DFT results

Q: What does hybrid DFT (HSE06) give for Hg3SSe2 (P3m1) (+2% uniaxial strain along [0001], other dimensions held)?
A: The theoretical band gap is 0.0 eV.

Task: estimate the HLE17 result for chalcopyrite magnesium silicon arsenide (No. 122) ((100) in-plane biaxial strain of -4.5%, no out-of-plane cell relaxation).
Answer: theoretical smallest direct gap 1.854 eV
Experimentally, unstrained MgSiAs2 (I-42d) has an optical gap of 1.83 eV (at an unstated temperature).

Q: What does DFT (r2SCAN) give for tetragonal BaCu2O4 (No. 88)?
A: The theoretical band gap is 0.9 eV.

Q: What does DFT-PBEsol give for tetragonal Pb3Zn2S5 (No. 119)?
A: The volume is 27 Å³/atom.